Calculated properties

Task: estimate the TM result for LaAuSeSO8 (P3m1) (remark: doubtful).
Answer: reciprocal of the direction-averaged inverse hole effective mass 5.367 mₑ

Q: What does r2SCAN meta-GGA give for Br6GaTi (R-3)?
A: The lowest optical phonon frequency at Γ (imaginary shown as negative) is 40.80 cm⁻¹.

Q: What does DFT (PBEsol) give for RuSi2Zr6 (P-62m)?
A: The average volume per atom is 19 Å3/atom.

Q: What does mBJ give for A-type yttrium oxide (-3.6% uniaxial deformation along [1-100], cell otherwise fixed)?
A: The electron effective mass is 0.90 mₑ.

Q: What does DFT (PBEsol) give for AgC2K (P42/mmc)?
A: The C33 is 13.91 GPa, the C44 is 1.43 GPa and the ν_VRH is 0.307.

Task: estimate the r2SCAN+SOC result for Al3GaLa2Pd4 (P-4m2) (uniaxial strain ε = -1.2% along [001]).
Answer: average volume per atom 20 Å3/atom

Task: estimate the MACE-MPA-0+D3(BJ) (machine-learned potential) result for Al2Ga2N5Sc (I-4m2) (+1% biaxial (001) strain at constant perpendicular cell length).
Answer: strain energy per atom 2.714 meV atom⁻¹ and ⟨σ_∥⟩ (tension positive) 3.673 GPa

Task: estimate the GAM result for Ba2PtNiSb2 (P-6m2).
Answer: magnetic moment 0.1 μB/atom

Q: What does HSE06 hybrid DFT give for Cd2O3Te2Zn3 (P1)?
A: The ΔH_f is -0.9 eV atom⁻¹.

Q: What does DFT (PBEsol) give for Co2IrMo2Ru3 (Pmm2)?
A: The average volume per atom is 13 Å3/atom.

Task: estimate the DFT (PBEsol) result for CuPdTi4 (P4/mmm) (at the lattice parameters of Zr4PdCu).
Answer: theoretical band gap E_g 0.0 eV

Q: What does HISS give for BaO9Si4 (C2)?
A: The theoretical minimum direct band gap is 7.113 eV, the reciprocal of the direction-averaged inverse hole effective mass is 1.943 mₑ, the arithmetic mean of the Voigt and Reuss shear moduli is 66.40 GPa, the Hill Young's modulus E_H is 175.7 GPa, the ν_VRH is 0.323 and the polycrystalline P-wave velocity is 7.813 km s⁻¹.

Task: estimate the r2SCAN meta-GGA result for YZn2SbO6 (R3).
Answer: electron effective mass 0.32 mₑ

Task: estimate the r2SCAN meta-GGA result for beryllium telluride (P42/mnm).
Answer: ΔH_f -0.4 eV atom⁻¹

Task: estimate the DFT (PBEsol) result for Al4SiC4 (P63mc) (+2% uniaxial strain along [0001]).
Answer: average volume per atom 11 Å3/atom
Experimentally, unstrained Al4SiC4 (P63mc) has a volume of 11.20 Å³/atom (298 K, diffraction).

Task: estimate the Tersoff (force field) result for germanium-IV.
Answer: average volume per atom 21 Å3/atom
In the lab, Ge (Fd-3m) shows a volume of 22.63 Å³/atom (diffraction).

Task: estimate the DFT (PBEsol) result for AuBa2Ca (Pmmn).
Answer: density of electronic states g(E) within roughly 0.2 eV on either side of the Fermi level 1.099 states/eV per atom

Q: What does MACE-MPA-0 (machine-learned potential) give for CrIr6Ru2 (C2/m) (biaxially strained by -0.8% in the (001) plane)?
A: The strain energy per atom is 4.458 meV atom⁻¹ and the ⟨σ_∥⟩ (tension positive) is -6.470 GPa.

Q: What does BEEF-vdW give for FeBi2PbO6 (R3)?
A: The max. atomic spin moment m_s is 1.664 μ_B.

Task: estimate the rMS-RPBEl result for Cd6Mg2S5Se3 (P3m1) (remark: doubtful: it includes the strain energy of another functional's geometry).
Answer: ΔH_f -0.7 eV atom⁻¹

Task: estimate the BEEF-vdW result for Ag2Ga2Pr (I4/mmm).
Answer: magnetic moment 0.5 μB/atom

Q: What does r2SCAN meta-GGA give for magnesium antimonate (P-31m)?
A: The C33 is 154.3 GPa, the C44 is 58.20 GPa, the ν_VRH is 0.270, the polycrystalline P-wave velocity is 6.279 km s⁻¹, the isotropic aggregate V_S is 3.525 km s⁻¹ and the Debye temperature Θ_D from the average sound velocity is 515.4 K.

Q: What does r2SCAN meta-GGA give for F2O9Pb2Ti4 (C2/m) (biaxially strained by -2% in the (010) plane)?
A: The electron effective mass is 1.74 mₑ.

Task: estimate the evGW@r2SCAN result for AgO2Rb5S (P4/mmm).
Answer: theoretical band gap E_g 3.5 eV